Simulation summary

When Y(NH2)3 (space group No. 148) is calculated with an estimate of Ce³⁺'s light (r²SCAN+U ΔSCF and a learned potential's force constants, scaled to measurement), the estimated Ce³⁺ 5d→4f emission energy is 2.66 eV.

When Ra2CeOsO6 (space group No. 166) is calculated with r2SCAN meta-GGA, the calculated band-gap energy is 0.33 eV.

We ran r2SCAN meta-GGA on GaIrO4 (space group No. 65) and found that its G-modulus is 109 GPa and its elastic modulus (E) is 283 GPa.

We ran r2SCAN meta-GGA on the (0001) surface of Y9Hf10N20 (space group P-3m1) and found that its electron work function is 4.67 eV.

We ran r2SCAN meta-GGA on Ti5Ga3 (space group No. 193) and found that its average volume per atom is 16.4 Å^3/atom. When it is measured, the volume is 16.55 Å³/atom (diffraction).

We ran r²SCAN+U on Cu2Be3O5 (space group No. 119) and found that its maximum local magnetic moment is 0.64 μ_B and its energy of the lowest non-ferromagnetic order relative to the ferromagnetic state is -15 meV per magnetic atom.

When SrSeO3 (space group No. 14) is calculated with G0W0@r²SCAN, the calculated Eg (G0W0) is 7.18 eV.

When Mo6Se7 (space group No. 146) is calculated with r2SCAN meta-GGA, the G-modulus is 14 GPa and the elastic modulus (E) is 37 GPa.

We ran r2SCAN meta-GGA on Pd5Au3InSn (space group No. 12) and found that its net magnetization is 0.00 μB/atom.

We ran r2SCAN meta-GGA on ordered In0.5Ga0.5S (space group No. 11) and found that its average volume per atom is 24.9 Å^3/atom.

When the (101) surface of Ni13Pd4PtIn6N4 (space group No. 123) (no spin) is calculated with r2SCAN meta-GGA, the specific surface energy is 1.43 J/m².

When the (100) surface of Y2Sc2SnSiO (space group C2/m) is calculated with RPBE, the hydrogen adsorption energy calculated with the RPBE functional is -0.69 eV, the RPBE Ead(NH2) is -1.51 eV and the RPBE adsorption energy of H relative to that of NH2 is 0.82 eV.

We ran r2SCAN meta-GGA on Bi2GeTeO8 (space group P-1) and found that its bulk modulus is 118 GPa.

We ran r2SCAN meta-GGA on Ta2Au6Al (space group No. 69) and found that its formation energy from the elements is -0.11 eV/atom.

We ran DD-r²SCANH with spin-orbit coupling on Cd2Zn2PSeSBr (space group No. 7) and found that its offset of the lowest direct gap above the band gap computed with DD-r²SCANH is 0.00 eV.

When HfAl4Si2C6 (space group No. 164) is calculated with HSE06 hybrid DFT, the calculated minimum vertical gap between the valence and conduction bands is 0.84 eV and the calculated E_gap with SO coupling is 0.13 eV.